Computed values

La6YTh in Fm-3m / DFT-r2SCAN / density of states at the Fermi level 1.75 per eV per atom
ScIrAl5 in P4/mmm, tetragonal / DFT-r2SCAN / vF (rms) 7.32 10⁵ m/s
LiAl3CO3 in Cmc21, orthorhombic / DFT-r2SCAN / volume per atom 10.7 A^3/atom
K2AgVSe4 in Fddd / r2SCAN+rVV10 / theoretical bandgap energy 1.22 eV
AuTe2Br in Cmcm / anisotropic Eliashberg theory in PBEsol / Tc (aniso. Eliashberg) 0.0 K
Ba3Sc2H2O5 in I4/mmm / r2SCAN+rVV10 / ΔHf -2.74 eV/atom
LuMgCo2B8 in Amm2, orthorhombic / DFT-r2SCAN / bulk modulus K 209 GPa
KAs2F7 in Fmm2, orthorhombic / DFT-HSE06 / theoretical bandgap energy 5.59 eV
LiAu2 in I4/mmm / DFT-r2SCAN / calculated density 13.80 g/cc / crystal binding energy relative to isolated atoms 3.17 eV/atom / density of states at the Fermi level 0.22 per eV per atom
MoOCl4 in I4, tetragonal / r2SCAN+D4 / volume per atom 23.7 A^3/atom
NaZr3Te3 in P63/m / r2SCAN+rVV10 / volume per atom 28.9 A^3/atom
LuSCl in Pmmn / r2SCAN+D4 / calculated density 5.25 g/cc
RbAu in I41/amd / r2SCAN, for the best-conducting or the mean polarisation / energy ħω_pl of the lowest plasma resonance (highest-conductivity or mean polarisation) 2.80 eV
Pb(SCN)2 in C2/c / r2SCAN+rVV10 (remark: without LO-TO splitting) / highest Γ-point phonon frequency 2067 cm⁻¹; vs experiment: highest zone-centre phonon = 2034 cm⁻¹ (powder, 295 K, Raman)
Cs4HgTeF4 in P-1, triclinic / rev-vdW-DF2 / calculated density 5.19 g/cc / formation energy with respect to competing phases 92 meV atom⁻¹
Nd2MgTi4O12 in Pm, monoclinic / DFT-r2SCAN / ΔHf -3.40 eV/atom
SrRh3B2 in P6/mmm, hexagonal / DFT-PBEsol / volume per atom 13.2 A^3/atom
K2PtSn2 in Cmmm, orthorhombic / r2SCAN+rVV10, from the optical spectrum / plasma frequency of the conduction electrons 2.88 eV
Rb2PtH3I3 in P31m, trigonal / DFT-HSE06 / theoretical smallest direct band-gap energy Eg,dir 4.22 eV
Ba4HfSn3O12 in Im-3m, cubic / GW (G0W0@r2SCAN) / theoretical bandgap energy 4.58 eV
CsAu3 in P6/mmm / r2SCAN, for the best-conducting or the mean polarisation / energy ħω_pl of the lowest plasma resonance (highest-conductivity or mean polarisation) 1.20 eV
Hg3Ta2Se4 in R-3m / r2SCAN+D4 / calculated density 9.73 g/cc / formation energy with respect to competing phases 6 meV atom⁻¹
AlNbN2 in P63/mmc, hexagonal / an independent-particle absorption spectrum (r2SCAN+rVV10, shifted to HSE06's gap) / birefringence (λ = 589 nm) 1.154 / RI at 589 nm 3.80 / theoretical offset of the absorption edge above Eg 0.52 eV
Ca2Sn5Sb in P4/mmm, tetragonal / DFT-r2SCAN / width of the photon-energy range with indefinite permittivity 0.00 eV / CIELAB chroma C*ab 4 / lightness L* 93 / CIELAB red–green component -2 / b* value 4 / plasma energy (minimum over polarisation directions) 5.39 eV